Relaxed structures from a DFT study of Rh on Y's site in Y3Al5O12 (Ia-3d)

They can include metastable forms and reference structures, such as a clean host or a free molecule. Learned potentials proposed many of the starting structures, and made any amorphous part.

A periodic cell (Al20O48RhY11, charge +1, atomic moments summing to 1 μB), relaxed in r2SCAN with forces of up to 0.15 eV/Å left:
80
Lattice="6.0052 6.0052 -6.0052 6.0052 6.0052 6.0052 6.0052 -6.0052 -6.0052" pbc="T T T"
O 11.844 0.626 -10.131
Al 10.583 0 -9.021
Al 9.026 2.978 -9.003
O 13.214 2.324 -8.543
O 9.424 1.19 -8.413
Al 11.952 3.002 -7.452
O 8.431 3.332 -7.228
O 7.778 -0.39 -6.608
O 6.599 -4.211 -6.381
O 12.607 4.208 -6.355
O 11.384 1.77 -6.342
Al 8.995 -1.527 -6.003
Al 11.981 -0.003 -5.968
Y 8.986 1.481 -5.989
Al 9.021 4.484 -6.017
Y 15.03 4.509 -5.981
Al 6.068 5.976 -6.005
Al 11.999 5.999 -5.998
O 6.581 1.767 -5.664
O 7.809 5.624 -5.533
O 10.226 -0.399 -5.423
O 13.793 6.359 -5.384
O 8.393 -2.657 -4.767
O 14.415 2.638 -4.786
O 9.603 3.368 -4.778
Y 6.02 -2.995 -4.522
Al 5.991 2.977 -4.51
Y 11.995 3.014 -4.485
O 6.368 -0.617 -4.223
O 12.397 0.592 -4.227
O 11.587 5.397 -4.198
O 8.662 1.174 -3.617
O 15.438 4.796 -3.599
O 9.208 7.176 -3.521
O 4.77 2.369 -3.379
O 7.204 3.46 -3.371
O 13.24 8.392 -3.378
Y 4.507 -0.001 -2.991
Al 7.5 -0.007 -3.008
Y 10.507 -0.006 -2.992
Al 3.014 2.997 -2.996
Al 8.944 2.988 -3.019
Al 10.436 5.979 -2.988
Y 13.514 5.999 -2.994
Rh 7.508 6.321 -2.67
O 4.817 -2.409 -2.643
O 10.763 2.447 -2.629
O 13.23 3.609 -2.637
O 8.62 -1.238 -2.394
O 2.625 1.206 -2.388
O 9.176 4.868 -2.364
O 6.385 0.601 -1.783
O 5.805 5.472 -1.82
O 11.596 6.586 -1.799
Y 6.038 2.968 -1.53
Al 12.005 3.005 -1.506
Y 12.03 9.012 -1.506
O 8.414 2.615 -1.195
O 3.627 3.377 -1.218
O 9.634 8.655 -1.218
O 7.803 6.456 -0.663
O 4.237 -0.389 -0.619
O 10.255 0.361 -0.541
O 11.377 4.214 -0.379
Y 2.97 1.463 -0.02
Al 9.013 1.485 0.016
Y 8.993 4.472 0.021
Al 11.993 5.996 -0.011
Al 9.067 7.546 0.015
O 5.382 1.772 0.389
O 6.62 4.227 0.36
O 11.416 10.222 0.379
O 10.196 6.35 0.607
O 9.642 2.611 1.225
Al 6.018 2.991 1.491
O 8.647 4.772 2.4
O 4.785 3.57 2.619
Al 3.029 3.027 3.015
Al 7.515 5.987 3.009
O 6.354 5.38 4.19
